{"compound": "MnGe3Se3Te", "space_group": "P4/mmm", "method": "DFT-PBE", "remark": "not the ground state", "largest single-site spin moment (m_max) [μ_B]": 4.293}
{"compound": "Ta2O5 (ditantalum pentoxide)", "space_group": "Pmm2", "system": "under +1.5% shear between [001] and [100]", "method": "DFT-r2SCAN", "effective mass of electrons [m₀]": 0.59}
{"compound": "ordered Cd0.5Zn0.5Se", "space_group": "P3m1", "method": "DFT-PBEsol", "Hill shear modulus [GPa]": 19.97, "modulus of elasticity (Hill average) [GPa]": 53.65, "elastic modulus C11 [GPa]": 82.22, "elastic modulus C12 [GPa]": 44.76, "elastic modulus C13 [GPa]": 38.99}
{"compound": "LiHF2 (lithium hydrogen fluoride)", "space_group": "R-3m", "method": "r²SCANh", "computed smallest direct gap [eV]": 10.22}
{"compound": "Ag3SBr (silver sulfobromide)", "space_group": "R3", "method": "DFT-r2SCAN", "remark": "without LO-TO splitting", "top zone-centre optical mode [1/cm]": 268}
{"compound": "2H-gallium monophosphide", "system": "ε_[11-20] = +1%, uniaxial", "method": "GFN1-xTB (tight binding)", "remark": "without LO-TO splitting", "top zone-centre optical mode [1/cm]": 313, "experiment": "unstrained GaP (F-43m): highest zone-centre phonon 366 cm⁻¹ (300 K, infrared reflectivity)"}
{"compound": "MnCoNi6", "space_group": "P4/mmm", "method": "revPBE", "total magnetic moment per atom [μB/atom]": 1.15}
{"compound": "Ba2ZrTiO6", "space_group": "Fm-3m", "system": "-0.5% uniaxial strain along [110]", "method": "AM05", "average volume per atom [Å^3/atom]": 13.6}
{"compound": "cubic trisilicon tetranitride", "method": "r²SCAN+D4", "minimum optical phonon frequency ω_min at the Γ point (imaginary modes negative) [1/cm]": 321.2, "mean high-frequency relative permittivity": 4.886, "experiment": "Si3N4 (amorphous): electronic permittivity 3.8"}
{"compound": "Mn3FeCo12", "space_group": "P4/mmm", "method": "PET-OMat-S (machine-learned potential)", "remark": "without LO-TO splitting", "top zone-centre optical mode [1/cm]": 292}
{"compound": "Ti2RuCu", "space_group": "P4mm", "method": "PET-OMat-S (machine-learned potential)", "remark": "without LO-TO splitting", "top zone-centre optical mode [1/cm]": 294}
{"compound": "ordered In0.25Ga0.75As", "space_group": "P-4m2", "system": "same cell size and shape as InGa3P4", "method": "DFT-PBEsol", "computed smallest direct gap [eV]": 0.862, "experiment": "In0.25Ga0.75As (alloy, F-43m): band gap 1.18 eV (film, strained on GaAs, optical measurement)"}
{"compound": "ordered Hf0.75Ti0.25N", "space_group": "Pm-3m", "system": "biaxial ε_∥ = +2%, (111) plane", "method": "SevenNet-0 (machine-learned potential)", "average volume per atom [Å^3/atom]": 11.4}
{"compound": "Ir2PtCoSi4", "space_group": "Pm", "method": "DFT-PBE", "formation energy [eV atom⁻¹]": -0.64}
{"compound": "Mn2Co6As2P", "space_group": "Pmmn", "method": "DFT-PBE", "total magnetic moment per atom [μB/atom]": 0.95}
{"compound": "NbTi3Si2Ge2", "space_group": "Pmmm", "method": "DFT-r2SCAN", "formation energy [eV atom⁻¹]": -0.44}
{"compound": "ordered InP0.5As0.5", "space_group": "Pm", "method": "GFN1-xTB (tight binding)", "minimum optical phonon frequency ω_min at the Γ point (imaginary modes negative) [1/cm]": 11.12}
{"compound": "WTaSe2Te2", "space_group": "P3m1", "method": "PBE+D3(BJ)", "density of states within about 0.2 eV of the Fermi energy [states/eV per atom]": 0.542}
{"compound": "TbCo6Al6", "space_group": "Immm", "method": "DFT-PBE", "lattice parameter along the a axis [Å]": 4.976, "cell length b [Å]": 8.317, "length of lattice vector c [Å]": 8.551}
{"compound": "ordered W0.25Mo0.75S2", "space_group": "Imm2", "system": "ε_[001] = -3%, uniaxial", "method": "PET-OMat-S+D3(BJ) (machine-learned potential)", "average volume per atom [Å^3/atom]": 17.2}
{"compound": "CoAg", "space_group": "P-6m2", "system": "biaxial ε_∥ = -3%, (11-20) plane", "method": "DFT-PBEsol", "total magnetic moment per atom [μB/atom]": 0.84}
{"compound": "wurtzite cadmium(II) telluride", "space_group": "P6_3mc", "method": "DFT-PBEsol", "remark": "doubtful", "mean high-frequency relative permittivity": 9.022, "long-wavelength index of refraction (isotropic average)": 3.004, "experiment": "CdTe (F-43m): electronic permittivity 7.21, refractive index 2.6724 (at 10000 nm, 300 K)"}
{"compound": "MgZn5O6", "space_group": "Cm", "system": "ε_[100] = -1%, uniaxial", "method": "HSE06@PBE", "computed energy gap [eV]": 2.95}
{"compound": "WPI", "space_group": "P-6m2", "method": "vdW-DF-cx", "remark": "doubtful: it includes the strain energy of another functional's geometry", "formation energy [eV atom⁻¹]": 0.19}
{"compound": "ordered Sn0.5Ge0.5", "space_group": "F222", "method": "DFT-PBEsol", "formation energy [eV atom⁻¹]": 0.10}
{"compound": "γ-TiCu", "space_group": "P4/nmm", "method": "DFT-PBEsol", "density of states within about 0.2 eV of the Fermi energy [states/eV per atom]": 0.602, "average v_F [10⁵ m/s]": 3.928, "melting temperature T_m [K]": 1208, "experiment": "melting point 1258 K"}
{"compound": "thortveitite-type indium digermanate", "space_group": "C2/m", "system": "ε_[010] = -2%, uniaxial", "method": "DFT-PBEsol", "lattice parameter along the a axis [Å]": 6.703, "cell length b [Å]": 8.692, "length of lattice vector c [Å]": 4.988, "ρ [g/cm3]": 5.684, "average nearest-neighbor distance ⟨d_NN⟩ [Å]": 1.820, "shortest bond length from In to its first coordination sphere [Å]": 2.119, "experiment": "In2Ge2O7 (C2/m): a = 6.647, b = 8.773, c = 4.918 Å (300 K, X-ray diffraction, on the paper's own axes)"}
{"compound": "tetragonal barium metatitanate", "space_group": "P4mm", "system": "biaxial ε_∥ = +1.2%, (110) plane", "method": "DFT-r2SCAN", "computed smallest direct gap [eV]": 2.658, "experiment": "unstrained BaTiO3 (P4mm): smallest direct gap 3.05 eV (298 K, optical absorption)"}
{"compound": "W2MoSi6", "space_group": "C222", "system": "biaxial ε_∥ = +1.5%, (100) plane", "method": "DFT (LDA)", "computed energy gap [eV]": 0.00}
{"compound": "Nb8Ni2SiSb", "space_group": "P422", "method": "DFT-PBEsol", "average volume per atom [Å^3/atom]": 16.4}
{"compound": "CdBrI", "system": "two-dimensional crystal, in-plane ε_xx = ε_yy = +1.6%", "method": "DFT-PBEsol", "minimum optical phonon frequency ω_min at the Γ point (imaginary modes negative) [1/cm]": 60.99}
{"compound": "SrCeO3 (strontium cerium oxide)", "space_group": "P3m1", "system": "biaxial ε_∥ = +1.6%, (0001) plane", "method": "PBE+D3", "average volume per atom [Å^3/atom]": 15.6}